First-principles data

PET-OMat-S (machine-learned potential) run on MgScNi in I4mm finished: enthalpy of formation = -0.26 eV/atom
DFT-r2SCAN run on orthorhombic ordered TiRh2Si0.5Ge0.5 in Cmmm finished: enthalpy of formation = -0.89 eV/atom
DFT-PBEsol run on VTaNbIr in F-43m finished: enthalpy of formation = -0.35 eV/atom
DFT-PBEsol run on rhombohedral Ir-Co compound IrCo4 in R-3m finished: enthalpy of formation = 0.09 eV/atom
DFT-HSE06 run on cubic Nb7Ge (niobium germanide) in Pm-3 finished: enthalpy of formation = -0.21 eV/atom
MACE-MPA-0 (machine-learned potential) run on ZrCu2Ga in P63/mmc finished: enthalpy of formation = -0.34 eV/atom
r2SCAN+rVV10 run on Ti2Cr2CN in Imma finished: enthalpy of formation = -0.93 eV/atom
DFT-HSE06 run on tetragonal Nb-Mo-Ru-Ir compound Nb2MoRu4Ir in P4/mmm finished: enthalpy of formation = -0.19 eV/atom
r2SCAN+D3(BJ) run on tetragonal NaBVO4 in I-4 finished: enthalpy of formation = -2.46 eV/atom
optB88-vdW run on Na3Nb2BiO9 in P-3m1 finished: enthalpy of formation = -2.29 eV/atom
DFT-r2SCAN run on In8Bi7P in F-43m finished: enthalpy of formation = -0.08 eV/atom
SOGGA run on rhombohedral dititanium nitride in R-3m finished: enthalpy of formation = -1.42 eV/atom; vs observed: Ti2N (P42/mnm): formation enthalpy -397.4 kJ/mol (handbook value quoted as experimental)
SCAN run on cubic NaAg3HfSe4 (sodium silver hafnium selenide) in P-43m finished: enthalpy of formation = -0.77 eV/atom
r2SCAN+rVV10 run on trigonal HfZrTiTe6 (hafnium zirconium titanium telluride) in P3m1 (remark: doubtful: it includes the strain energy of another functional's geometry) finished: enthalpy of formation = -0.95 eV/atom
DFT-PBEsol run on orthorhombic Ru-Co-Al compound Ru2CoAl3 in Cmmm finished: enthalpy of formation = -0.63 eV/atom
r2SCAN+D3(BJ)-ATM+SOC run on rhombohedral ordered In0.6Al0.4P0.4Sb0.6 in R3m (remark: doubtful: it includes the strain energy of another functional's geometry) finished: enthalpy of formation = -0.27 eV/atom
HSE06+D3(BJ) run on monoclinic ordered PtBr0.5Cl2.5I in Cm (remark: doubtful) finished: enthalpy of formation = -0.56 eV/atom
r2SCAN+SOC run on In3Ga2N4As in R3m finished: enthalpy of formation = -0.15 eV/atom
DFT-HSE06 run on tetragonal NaAlS2 (sodium aluminum sulfide) in I-4m2 finished: enthalpy of formation = -1.25 eV/atom
DFT-HSE06 run on tetragonal Pd-Ni-Sn compound PdNiSn4 in P4/mmm finished: enthalpy of formation = -0.31 eV/atom
DFT-PBEsol run on V4CuZn in P4/mmm finished: enthalpy of formation = 0.01 eV/atom
r2SCAN-L run on YCo2BGe in I4mm (remark: doubtful: it includes the strain energy of another functional's geometry) finished: enthalpy of formation = -0.51 eV/atom
r2SCAN+D3(BJ) run on monoclinic ordered InSe0.25S0.75 in Pm finished: enthalpy of formation = -0.73 eV/atom
DFT-HSE06 run on hexagonal Zr3VC2N2 in P-6m2 (remark: doubtful: it includes the strain energy of another functional's geometry) finished: enthalpy of formation = -1.19 eV/atom